compound & symmetry & system & functional & remark & top zone-centre optical mode [cm⁻¹] & expt. \\
\hline
ordered Sn0.5Ge0.5Te & P4/mmm, tetragonal & +1% (100) biaxial strain & PBEsol & without LO-TO splitting & 99 & - \\
K2NaInAs2 & Ibam, orthorhombic & at the lattice parameters of K2NaGaAs2 & PET-MAD-S 1.6+D3(BJ) (machine-learned potential) & without LO-TO splitting & 236 & - \\
Ga5AlSb6 & Cm & - & PET-OMat-S (machine-learned potential) & without LO-TO splitting & 304 & - \\
ordered ZnSe0.5Te0.5 & P3m1, trigonal & - & LDA & without LO-TO splitting & 223 & - \\
tantalum disulfide (TaS2) & - & 2D sheet & PBE & without LO-TO splitting & 388 & - \\
TiPtS4 & P2/m, monoclinic & under 1.5 GPa & PBE+D3(BJ) & without LO-TO splitting & 345 & - \\
ordered In0.25Al0.75Sb & Amm2, orthorhombic & at the lattice parameters of GaAl3Sb4 & PBEsol & without LO-TO splitting & 339 & - \\
Cd2LiGe & F-43m, cubic & - & PET-OMAD-S (machine-learned potential) & without LO-TO splitting & 234 & - \\
beta-tin & I4_1/amd, tetragonal & [110] axis strained uniaxially by -1.6% & PET-OMAD-S (machine-learned potential) & without LO-TO splitting & 133 & unstrained Sn (beta-Sn, body-centred tetragonal, I41/amd): highest zone-centre phonon = 125.1 cm⁻¹ (300 K, Raman scattering) \\
SnGeO4 & Cmmm & +1.5% uniaxial strain along [100], other dimensions held & PBE & without LO-TO splitting & 730 & - \\
tantalum diselenide (TaSe2) & - & 2D sheet & PBE & without LO-TO splitting & 254 & - \\
B2 RuZr & Pm-3m & - & PBEsol & without LO-TO splitting & 192 & - \\
spinel CuAl5S8 & - & - & PBE+D4 & without LO-TO splitting & 463 & - \\
ferrous chloride (FeCl2) & R-3m, rhombohedral & - & LDA & without LO-TO splitting & 299 & - \\
aluminum antimonide (AlSb) & F-43m, cubic & - & SCAN & without LO-TO splitting & 320 & highest zone-centre phonon = 319 cm⁻¹ (infrared reststrahlen reflectivity) \\
SnGe2SiO8 & Pmmm & +1.5% biaxial strain in the (001) plane, other dimensions held & PBE & without LO-TO splitting & 813 & - \\
HfSSe & P2_1/m, monoclinic & [001] axis strained uniaxially by +0.8% & PBE+D3(BJ) & without LO-TO splitting & 310 & - \\
magnesium aluminate (MgAl2O4) & R3m, rhombohedral & -0.5% (0001) biaxial strain & PBE & without LO-TO splitting & 759 & unstrained MgAl2O4 (cubic spinel, Fd-3m): highest zone-centre phonon = 768 cm⁻¹ (single crystal, confocal Raman) \\
rock salt titanium nitride & Fm-3m, cubic & - & rev-vdW-DF2 & without LO-TO splitting & 525 & - \\
ordered SnS0.5Se0.25Te0.25 & Cmmm, orthorhombic & - & PET-OMAD-S (machine-learned potential) & without LO-TO splitting & 174 & - \\
WC-type CrC & P-6m2 & - & MACE-MPA-0 (machine-learned potential) & without LO-TO splitting & 411 & - \\
ordered Hg0.5Zn0.5Se & P3m1, trigonal & - & PBEsol & without LO-TO splitting & 208 & - \\
LuGaPAs & Pmm2 & +1.6% biaxial strain in the (010) plane & PBEsol & without LO-TO splitting & 307 & - \\
Co2NiCu2 & R3m, rhombohedral & - & MACE-MPA-0 (machine-learned potential) & without LO-TO splitting & 251 & - \\